DFT results

lisitsynite (KBSi2O6) by PET-OMat-S+D3(BJ) (machine-learned potential) => V/N 12.3 Å³/atom [measured: volume 12.23 Å³/atom (diffraction)]
Fe5Mn3Pt2 [R-3m] by PET-OMat-S (machine-learned potential) => formation energy per atom 0.06 eV atom⁻¹
Ba3Ru2SnO9 [Cmmm] by SevenNet-l3i5 (machine-learned potential) => minimum optical phonon frequency ω_min at the Γ point (imaginary modes negative) 81.28 cm-1
ordered Sn0.1Si0.4Ge0.5 [I-4] by HSE06@PBE => calculated minimum direct band gap 1.767 eV
ZnSiO3 [R32] by SevenNet-l3i5 (machine-learned potential) => Hill shear modulus 70.80 GPa, VRH Young's modulus 190.2 GPa, second-order elastic constant C11 302.8 GPa, second-order elastic constant C12 197.4 GPa, second-order elastic constant C13 103.4 GPa, second-order elastic constant C33 405.0 GPa
HfWN2 [P-6m2] by r²SCAN => compression modulus 315 GPa
Ti2PtCo [P4/mmm] by GGA-PBEsol => average DOS within approximately ±0.2 eV of the Fermi level 1.262 states/eV per atom
ordered Mg0.4Zn0.6O [Imm2] by GGA-PBEsol => hole effective mass (harmonic mean over directions) 1.207 m₀